Benchmark for B2 YbZn (Pm-3m)

Volume
- measured: 23.90 Å³/atom (diffraction)
- calculated, rVV10: 22.89 Å³/atom
- calculated, HSE06: 25.07 Å³/atom
- calculated, TPSS: 21.61 Å³/atom
- calculated, PET-OMat-S (machine-learned potential): 21.56 Å³/atom
- calculated, r2SCAN: 22.27 Å³/atom
- calculated, PBEsol: 21.41 Å³/atom
- calculated, MS0: 21.98 Å³/atom

Lattice constant a
- measured: 3.629 Å (diffraction)
- calculated, r2SCAN: 3.544 Å